Simulation summary

[AM05] orthorhombic CoWP in Pnma, #62, ε = +1% along [010], all other strain components zero: density of electronic states g(E) within roughly 0.4 eV on either side of the Fermi level = 0.606 states/eV per atom
[PBE+D3] LiBiO3 in R-3: minimum optical phonon frequency ω_min at the Γ point (imaginary modes negative) = 88.87 1/cm
[PBE] trigonal CdHg2SeTe2 in P3m1, #156: minimum optical phonon frequency ω_min at the Γ point (imaginary modes negative) = 19.91 1/cm
[PET-OMat-S (machine-learned potential)] Mn2PCl in P3m1 (remark: not the ground state): bulk modulus B = 60 GPa
[r2SCAN] potarite (PdHg) in P4/mmm: mean atomic volume = 17.7 Å³/atom; vs measured: volume = 16.91 Å³/atom (diffraction)
[PBE] orthorhombic Na4Fe3ZnAs4 in Pmm2, #25: lattice constant a = 3.940 angstrom, lattice parameter b = 7.932 angstrom, length of lattice vector c = 7.297 angstrom, ρ_calc = 4.548 g cm⁻³, mean NN distance = 2.629 angstrom, shortest Fe–X distance (X in the first shell) = 2.415 angstrom
[r2SCAN+rVV10] monoclinic TaWMo2Se8 in Cm, #8, +2.25% strain applied along the [010] axis: E_strain = 5.195 meV per atom, uniaxial tensile stress (negative in compression) = 3.512 GPa
[Stillinger-Weber (force field)] monoclinic ordered Hg0.75Zn0.25S0.75Se0.25 in Pm, #6: Hill-averaged shear modulus GH = 25.46 GPa, VRH Young's modulus = 67.98 GPa, isotropic Poisson ratio (VRH) = 0.335, longitudinal sound speed in the polycrystalline material = 3.793 km/s, transverse wave speed cT in a polycrystalline solid = 1.890 km/s, θD from elastic constants = 217.3 K